Simulation summary

* VAgBeO₄ (I-4): SevenNet-l3i5 (machine-learned potential) c44 23.49 GPa, νH 0.322, vL (polycrystal) 4.857 km/s, transverse elastic wave velocity in the polycrystal 2.490 km/s, Debye temperature from elastic wave velocities 348.6 K
* ScRuNiIn (F-43m): PBEsol c44 81.25 GPa, isotropically averaged Drude plasma energy 3.090 eV, direction-averaged ρλ 23.48 10⁻¹⁶ Ω m², νH 0.320, vL (polycrystal) 5.275 km/s, transverse elastic wave velocity in the polycrystal 2.712 km/s
* VW2 (P-3m1): PET-OMat-S (machine-learned potential) c44 101.4 GPa, νH 0.339, vL (polycrystal) 5.017 km/s, transverse elastic wave velocity in the polycrystal 2.478 km/s, Debye temperature from elastic wave velocities 333.9 K
* Zn3InAlS6 (R3): PET-OMat-S (machine-learned potential) c44 22.97 GPa, maximum zone-centre vibrational frequency of the computational cell 423.8 cm-1, νH 0.256, vL (polycrystal) 4.596 km/s, transverse elastic wave velocity in the polycrystal 2.633 km/s, Debye temperature from elastic wave velocities 310.1 K
* rock-salt titanium nitride (Fm-3m): PBEsol c44 169.2 GPa, νH 0.229, vL (polycrystal) 10.13 km/s, transverse elastic wave velocity in the polycrystal 6.009 km/s, Debye temperature from elastic wave velocities 942.0 K [experiment: C44 = 163 GPa (cubic), Poisson's ratio = 0.25, longitudinal speed of sound = 9.4 km/s (Brillouin scattering), transverse speed of sound = 5.72 km/s (Brillouin scattering), Debye temperature = 636 K (rock-salt (B1))]
* InRbS₂ (I4/mcm): PET-OMAD-S (machine-learned potential) c44 10.22 GPa, νH 0.251, vL (polycrystal) 3.225 km/s, transverse elastic wave velocity in the polycrystal 1.858 km/s, Debye temperature from elastic wave velocities 205.6 K
* MgPb₃S₂Se₂ (R-3m): PBEsol c44 44.49 GPa, νH 0.290, vL (polycrystal) 3.699 km/s, transverse elastic wave velocity in the polycrystal 2.012 km/s, Debye temperature from elastic wave velocities 228.8 K
* Zn₃Cd₄Te₇ (R3m): PET-OMat-S (machine-learned potential) c44 13.83 GPa, νH 0.314, vL (polycrystal) 3.251 km/s, transverse elastic wave velocity in the polycrystal 1.693 km/s, Debye temperature from elastic wave velocities 175.1 K
* PtMgSrGe₂ (I-4m2): PET-MAD-S 1.6 (machine-learned potential) c44 50.35 GPa, νH 0.262, vL (polycrystal) 4.161 km/s, transverse elastic wave velocity in the polycrystal 2.363 km/s, Debye temperature from elastic wave velocities 285.8 K
* Al₂InP₂As (P3m1): PET-MAD-S 1.6 (machine-learned potential) c44 33.07 GPa, νH 0.276, theoretical Vickers hardness (Hv, empirical model) 5.595 GPa, vL (polycrystal) 5.704 km/s, transverse elastic wave velocity in the polycrystal 3.172 km/s, Debye temperature from elastic wave velocities 370.0 K
* Mo₂BGa (P6₃/mmc): PET-OMat-S (machine-learned potential) c44 138.8 GPa, νH 0.268, vL (polycrystal) 6.097 km/s, transverse elastic wave velocity in the polycrystal 3.433 km/s, Debye temperature from elastic wave velocities 474.2 K
* Ga₃In₂P₃As₂ (R3m): PBEsol c44 33.68 GPa, νH 0.267, theoretical Vickers hardness (Hv, empirical model) 5.799 GPa, vL (polycrystal) 4.976 km/s, transverse elastic wave velocity in the polycrystal 2.806 km/s, Debye temperature from elastic wave velocities 325.8 K
* CuAg₂Pd₅ (I4/mmm): EAM (force field) c44 64.19 GPa, νH 0.379, vL (polycrystal) 4.465 km/s, transverse elastic wave velocity in the polycrystal 1.974 km/s, Debye temperature from elastic wave velocities 269.4 K
* NbTiCN (R-3m): PET-OMAD-S (machine-learned potential) c44 191.8 GPa, νH 0.249, vL (polycrystal) 8.481 km/s, transverse elastic wave velocity in the polycrystal 4.900 km/s, Debye temperature from elastic wave velocities 746.0 K [experiment: NbTiCN (alloy, Fm-3m): Poisson's ratio = 0.22 (sound velocity)]
* GaCsF₄ (P4/mmm): PET-MAD-S 1.6 (machine-learned potential) c44 23.66 GPa, νH 0.262, vL (polycrystal) 4.557 km/s, transverse elastic wave velocity in the polycrystal 2.587 km/s, Debye temperature from elastic wave velocities 339.0 K
* NaSrScF6 (P312): PET-MAD-S 1.6 (machine-learned potential) c44 37.54 GPa, νH 0.315, vL (polycrystal) 5.151 km/s, transverse elastic wave velocity in the polycrystal 2.679 km/s, Debye temperature from elastic wave velocities 358.4 K